Calculated properties

With r2SCAN, we obtain for tetragonal Ag₂CdO₄ (I4₁/a) a me* of 2.50 m0. With r2SCAN, we obtain for tetragonal Fe₂Pd₃Cu (P4/mmm) a density of electronic states g(E) within roughly 0.2 eV on either side of the Fermi level of 0.639 states/eV per atom, a spin polarization ratio near the Fermi energy of -60.91 % and a maximum spin magnetic moment on a single atom of 3.320 μ_B. With HSE06, we obtain for ZrMoZn6 (P4/mmm) a density of electronic states g(E) within roughly 0.2 eV on either side of the Fermi level of 0.478 states/eV per atom. With PET-OMat-S (machine-learned potential), we obtain for VWNbC3 (Imm2) (remark: without LO-TO splitting) a top zone-centre optical mode of 652 cm^-1. Calculations on TaMnTe4 (P2/m) with r2SCAN+SOC yield a density of electronic states g(E) within roughly 0.2 eV on either side of the Fermi level of 0.406 states/eV per atom, a maximum spin magnetic moment on a single atom of 3.895 μ_B and a maximum magnitude of the site-projected orbital moment of 0.039 μ_B. With PBEsol, we obtain for K2PdS2 (Immm) a lowest zone-center optical phonon frequency (negative if imaginary) of 87.62 cm^-1. Calculations on ZnS (P63mc) (+1% uniaxial strain along [1-100]) with Stillinger-Weber (force field) yield a volume of 20 Å³ per atom. Experiment gives unstrained ZnS (16-layer polytype, P63mc) a volume of 19.78 Å³/atom (diffraction). With rSCAN, we obtain for Pd3S2 (R32) a computed band-gap energy of 0.0 eV. Calculations on tetragonal BaCd₂AuZn (I4mm) with PET-MAD-S 1.6 (machine-learned potential) yield a lowest zone-center optical phonon frequency (negative if imaginary) of 62.84 cm^-1. With r2SCAN, we obtain for hexagonal Y₃PdNiCuAl₃ (P6̄) an electron-phonon resistivity at 300 K of 33 micro-ohm cm. Calculations on rhombohedral ordered Cd₀.₄Hg₀.₆Se (R3m) with r2SCAN (remark: without LO-TO splitting) yield a top zone-centre optical mode of 188 cm^-1. With PBEsol+D3(BJ), we obtain for tetragonal AlAsO₄ (I4̄) a computed direct gap Eg,dir of 4.606 eV. With rev-vdW-DF2, we obtain for Cd4ZnS4Se (R3m) (+3.6% biaxial strain in the (0001) plane, other dimensions held) a strain-induced change in total energy of 24.26 meV/atom and an avg. in-plane stress (+ = tension) of 3.932 GPa. With PBEsol, we obtain for hexagonal CsAcSe₂ (P6₃/mmc) a lowest zone-center optical phonon frequency (negative if imaginary) of 25.84 cm^-1, an average electronic part of the relative permittivity of 5.112, a mean long-wavelength refractive index of 2.261 and a birefringence (ne − no) of -0.180. Calculations on TiCuZnGa (Pmmm) with MS-B86bl yield a ΔEf of -0.3 eV per atom. Calculations on trigonal Al₃PBi₂ (P3m1) with PBEsol yield a computed band-gap energy of 0.0 eV. Calculations on K3LuNb2O8 (P-3m1) with B3LYP+SOC yield a computed direct gap Eg,dir of 6.316 eV. With MS1, we obtain for tetragonal LiCu₂BiS₄ (I4̄2m) ((001) in-plane biaxial strain of -1.5%) a density of electronic states g(E) within roughly 0.2 eV on either side of the Fermi level of 0.403 states/eV per atom. Calculations on hexagonal Ti₄CuGaC₂ (P6̄m2) with optB86b-vdW (remark: doubtful: it includes the strain energy of another functional's geometry) yield a ΔEf of -0.6 eV per atom. Calculations on trigonal Zr₃Hf₂NbN₆ (P3m1) with LDA (VWN) yield a density of electronic states g(E) within roughly 0.4 eV on either side of the Fermi level of 0.345 states/eV per atom. Calculations on tetragonal Cs₂KOI (P4/mmm) with MACE-MPA-0 (machine-learned potential) yield a GH of 10.07 GPa, a Hill-averaged Young's modulus of 25.65 GPa, a highest phonon frequency at q = 0 for the cell used in the calculation of 170.1 cm^-1, a polycrystalline Poisson's ratio ν (Hill average) of 0.273, a speed of sound (longitudinal, polycrystalline) of 2.899 km s⁻¹ and a polycrystalline shear wave velocity of 1.619 km s⁻¹. With AM05, we obtain for rhombohedral ordered In₀.₄Al₀.₆As₀.₆P₀.₄ (R3m) ((0001) in-plane biaxial strain of -1%) a computed band-gap energy of 1.3 eV. With PET-OMAD-S (machine-learned potential), we obtain for orthorhombic ZrRuSi (Pnma) a volume of 16 Å³ per atom. Measurements on ZrRuSi (P-62m) find a volume of 15.78 Å³/atom (diffraction). Calculations on tetragonal ordered Sr₂Zn₀.₅Mg₀.₅ (P4/mmm) with SG4 yield a density of electronic states g(E) within roughly 0.2 eV on either side of the Fermi level of 0.893 states/eV per atom. With PBEsol on HSE06 bands + SOC, we obtain for rhombohedral ZnSiN₂ (R3m) (P = 10 GPa) (remark: doubtful) a c-axis hole mobility at 300 K of 14.77 cm² V⁻¹ s⁻¹. Calculations on hexagonal La₂AgCd₃ (P6̄m2) (P = 1.5 GPa) with SCAN yield a density of electronic states g(E) within roughly 0.2 eV on either side of the Fermi level of 0.648 states/eV per atom. With r2SCAN, we obtain for rhombohedral RuAuF₆ (R3̄) (remark: not the ground state) a lowest zone-center optical phonon frequency (negative if imaginary) of 70.28 cm^-1. With PET-OMat-S (machine-learned potential), we obtain for monoclinic MgSe₂ (C2/m) a volume of 25 Å³ per atom. With SG4, we obtain for CaLu2SbN (P4/mmm) a ΔEf of -1.0 eV per atom. Calculations on ZrNiSi4 (R-3m) (on the lattice of TiNiSi4) with SCAN+rVV10 yield a density of electronic states g(E) within roughly 0.2 eV on either side of the Fermi level of 0.229 states/eV per atom. Calculations on monoclinic Ta₂MoCO₂ (Pm) with HSE06 (remark: doubtful: it includes the strain energy of another functional's geometry) yield a ΔEf of -1.1 eV per atom. Calculations on tetragonal Hf₃Ag (P4/mmm) with r2SCAN yield a computed band-gap energy of 0.0 eV.